According to r2SCAN meta-GGA, the (211) cubic SrNbO3 surface has a surface formation energy of 1.48 J/m2.
According to HSEsol, Sr2PtB10 (space group No. 55) has a heat of formation of -0.48 eV atom⁻¹.
According to r2SCAN meta-GGA, Nb8Mn (space group No. 139) has a bulk modulus B0 of 151 GPa.
At the r2SCAN meta-GGA level, CaMnSe2 (space group No. 166) shows a magnetization M of 0.00 μB/atom.
At the r2SCANh level, Mg2ZnO3 (space group No. 164) shows a calculated minimum direct band gap of 4.99 eV, a ρ_calc of 4.79 g/cm3 and an energy relative to competing phases of 33 meV/atom.
At the r2SCAN meta-GGA level, LiSc2O3 (space group C2/m) shows a magnetization M of 0.00 μB/atom.
At the HSE06 hybrid DFT level, wolframite nickel tungstate shows a largest atomic magnetic moment of 1.72 μ_B, a Js of 0.00 T and a min(E_non-FM) − EFM of -8 meV per magnetic atom. When it is measured, the ordered moment is 2.25 μB (single crystal, for Ni, single-crystal neutron diffraction).
At the r2SCAN meta-GGA level, the (103) surface of Y2BC2 (space group I4/mmm) shows a vacuum work function of 3.53 eV.
According to r2SCAN meta-GGA, alpha-boron oxide (space group No. 152) has a bulk modulus B0 of 52 GPa. When B2O3 (Cmc21) is measured, the bulk modulus is 169.9 GPa (XRD equation of state).
According to AFQMC on cohesion (with the RPA's size correction), InSbS4 (space group I-4) has an AFQMC atomization energy per atom of 3.23 eV atom⁻¹ and a ratio of the correlation contribution to the total cohesive energy of 51.9 %.
According to r2SCAN meta-GGA, the (210) Ni4GeB surface (space group No. 11) (spin-restricted) has a surface formation energy of 1.70 J/m2.
According to r2SCAN meta-GGA, Cu2MnSn (space group Fm-3m) has a shear elastic modulus of 31 GPa and an elastic modulus of 84 GPa.